- tetragonal Li1 Y4 Zn1 in P4/mmm: DFT-HSE06 ΔEf -0.09 eV atom⁻¹
- triclinic As3 Ga1 In5 P1 Sb2 in P1, under biaxial strain of -1.2% in the (010) plane: PET-MAD-S 1.6 (machine-learned potential) energy difference ΔE with respect to the unstrained lattice 1.838 meV per atom, mean in-plane stress (negative in compression) -0.876 GPa
- stannite Cu2HgSnS4, under biaxial strain of -0.75% in the (001) plane: r2SCAN+SOC energy difference ΔE with respect to the unstrained lattice 0.540 meV per atom, mean in-plane stress (negative in compression) -0.545 GPa
- monoclinic Hg8 S6 Se1 Te1 in Pm: vdW-DF3-opt1 ΔEf -0.17 eV atom⁻¹
- monoclinic Lu1 O8 Sc1 Ta2 in P2: PET-OMAD-S (machine-learned potential) Hill shear modulus 54.07 GPa, VRH Young's modulus 142.8 GPa, maximum phonon frequency at Γ (simulation cell) 786.3 cm^-1, ScTaO4–LuTaO4 mixing energy (P2/c endmembers as reference) 12.16 meV per atom, νH 0.321, polycrystalline longitudinal sound velocity 4.997 km s⁻¹
- CdRh2Al in Fm-3m: DFT-HSE06 bulk modulus 184 GPa
- tetragonal Cu1 K1 O1 in I4/mmm: DFT-r2SCAN softest optical mode frequency at q = 0 (negative if unstable) 61.23 cm^-1
- triclinic Hg2 Mg4 S3 Te3 in P1: r2SCAN+D3(BJ)-ATM atomic volume 28.3 Å3/atom
- L10 IrMn in P4/mmm: DFT-r2SCAN magnetic moment per atom 0.00 μB per atom
- alpha-tin(II) sulfide, ε_[001] = +1%, uniaxial: PET-OMat-S (machine-learned potential) atomic volume 25.7 Å3/atom [measured: unstrained SnS (Pnma): volume 24.19 Å³/atom (diffraction)]
- HgHfO3 in R-3c: mBEEF electron effective mass m* 0.40 mₑ
- tetragonal Ge1 Li2 Ra1 Se4 in I-42m, under biaxial strain of +0.8% in the (001) plane: B3PW91 calculated lowest direct bandgap 2.832 eV, energy difference ΔE with respect to the unstrained lattice 0.569 meV per atom, mean in-plane stress (negative in compression) 0.474 GPa